Calculated properties

Within HSE06, orthorhombic BeGeN2 (Cmmm) is found to have a computed bandgap energy of 4.24 eV. Measurements on BeGeN2 (Pmc21) find a band gap of 4.9 eV (powder, diffuse reflectance). rhombohedral CaPb2TeO6 (R-3) was studied in G0W0 with spin-orbit coupling, where its computed bandgap energy equals 4.54 eV. Within HSE06, orthorhombic Pb2OBr2 (Ibam) is found to have a computed bandgap energy of 3.19 eV. rhombohedral CsMgH3 (R-3m) was studied in r2SCAN, where its computed bandgap energy equals 3.28 eV. Within HSE06, orthorhombic NaSi2N3 (Cmc21) is found to have a computed bandgap energy of 5.77 eV. CaYN3 (Cm) was studied in r2SCAN, where its computed bandgap energy equals 0.34 eV. hexagonal ZrSb (P63/mmc) was studied in r2SCAN, where its computed bandgap energy equals 0.00 eV. trigonal CdSbBr2 (P-3m1) was studied in HSE06, where its computed bandgap energy equals 1.14 eV. monoclinic BiCuHgSe3 (Pc) was studied in r2SCAN+rVV10, where its computed bandgap energy equals 0.35 eV. Within HSE06, rhombohedral K2Zn(CO3)2 (R-3m) is found to have a computed bandgap energy of 5.05 eV. Within HSE06, monoclinic Rb3H2(OH) (Pm) is found to have a computed bandgap energy of 4.31 eV. tetragonal Na2Pd(CN)4 (I-4) was studied in HSE06, where its computed bandgap energy equals 5.49 eV.